r²SCAN gives trigonal Fe4 Hf1 Ta1 (P3̄m1) a Θ_D (elastic) of 397.9 K. LDA gives cubic Co4 N1 (Pm3̄m) (16 GPa) an electronic DOS in a window of about ±0.2 eV centered on the Fermi energy of 1.433 states/eV per atom, a spin polarization near the Fermi level of -66.69 % and a highest spin moment of any atom of 1.813 μ_B. In the lab, Co4 N1 (Pm-3m) shows an ordered moment of 1.75 μB (film, for Co, 17 K, polarised neutron reflectivity at 0.5 T). HSEsol predicts that rhombohedral Al1 Cr2 La1 O6 (R3) (remark: not the ground state) has an atomic volume of 10.5 Å^3/atom. PBEsol predicts that monoclinic Al6 Nb1 (C2/m) has an atomic volume of 16.4 Å^3/atom. mBEEF gives orthorhombic Mo1 Sn1 Te4 (Cmc2₁) an electronic DOS in a window of about ±0.4 eV centered on the Fermi energy of 0.389 states/eV per atom, a spin polarization near the Fermi level of 2.78 % and a highest spin moment of any atom of 1.086 μ_B. PBEsol gives orthorhombic Cs1 Mg1 Na1 Pb1 (Ama2) (uniaxial [001] strain of -1.5%) (remark: doubtful: the average over energy may be far from the value at the Fermi level itself, and can even change the other way) an electronic DOS in a window of about ±0.2 eV centered on the Fermi energy of 0.367 states/eV per atom. PET-OMat-S (machine-learned potential) predicts that rhombohedral Lu1 N3 W1 (R3c) has an isotropic shear modulus μ (Hill approximation) of 46.95 GPa, a modulus of elasticity (Hill average) of 129.2 GPa, a single-crystal elastic constant C11 of 364.8 GPa, a single-crystal elastic constant C12 of 170.2 GPa, a single-crystal elastic constant C13 of 97.14 GPa and a single-crystal elastic constant C33 of 203.2 GPa. HSE06 predicts that Ta4VW5 (P4/mmm) has an E_form of -0.08 eV per atom. PET-OMat-S (machine-learned potential) predicts that trigonal Er1 La1 Li2 Si2 (P3̄m1) has an isotropic shear modulus μ (Hill approximation) of 47.36 GPa, a modulus of elasticity (Hill average) of 112.4 GPa, a single-crystal elastic constant C11 of 128.8 GPa, a single-crystal elastic constant C12 of 25.68 GPa, a single-crystal elastic constant C13 of 31.12 GPa and a single-crystal elastic constant C33 of 105.2 GPa. r2SCAN+rVV10 gives Hf5Pt4Au (P4/mmm) an E_form of -0.90 eV per atom. MS2 gives wurtzite GaAs (P6₃mc) ((112̄0) plane strained biaxially by +1.5%) a m_e* of 0.04 mₑ. In the lab, unstrained GaAs (cubic, F-43m) shows an electron mass of 0.067 m_e (300 K). HSE12s gives orthorhombic Al1 Ba1 Ga2 Zn1 (Imm2) an atomic volume of 22.6 Å^3/atom. LDA predicts that orthorhombic Ga1 N4 Sc1 Y2 (Fmmm) (remark: doubtful: it includes the strain energy of another functional's geometry) has an energy relative to the ordered Pmm2 structure of 5.776 meV per atom. PBEsol gives monoclinic C3 Cr2 Mo2 (C2/m) an electronic DOS in a window of about ±0.2 eV centered on the Fermi energy of 0.655 states/eV per atom. HSE06 gives K2NiF4-type Ba₂SnO₄ a theoretical band gap E_g of 4.43 eV. r2SCAN+rVV10 gives cubic RbCdF3 (Pm-3m) a median photon energy of the optical transitions of 14.86 eV. HSE06 gives orthorhombic Cl2 Cr1 F1 (Immm) (ε_biax = +2% in the (001) plane, all other strains zero) (remark: doubtful: the k-points may have missed a band edge, or a crossing of bands) a m_e* of 1.15 mₑ. AM05 predicts that AuZn5 (Cmmm) has a reflectance (589 nm) of 84.07 %, a real part of the complex refractive index at 589 nm of 1.327, an extinction coefficient at 589 nm of 5.284, a real part of the complex refractive index at 193 nm of 0.658 and an extinction coefficient at 193 nm of 1.761. mTASK predicts that monoclinic C₁₄H₄Se₁₂ (P2₁) has a directionally averaged hole effective mass (harmonic mean) of 1.173 mₑ. SOGGA gives tetragonal Fe1 Pd8 (I4/mmm) (using the FeCo₈ cell parameters) a theoretical band gap E_g of 0.00 eV. r²SCAN predicts that wolframite-type MgWO₄ (P2/c) (uniaxial [010] strain of -1.5%) has an energy relative to the unstrained structure of 1.538 meV per atom and a σ_uniaxial (tensile > 0) of -2.789 GPa. HSE06 gives trigonal C1 Ga1 Mn1 Mo1 (P3̄m1) (remark: doubtful) a frequency of the lowest Γ-point optical mode (negative values denote imaginary frequencies) of 84.60 1/cm. LDA predicts that tetragonal Fe1 Hf1 Pt1 Si2 (I4̄m2) has an atomic volume of 14.1 Å^3/atom. r2SCAN-L predicts that In2Ga2AsSb3 (R-3m) (remark: doubtful) has an electronic DOS in a window of about ±0.2 eV centered on the Fermi energy of 0.594 states/eV per atom.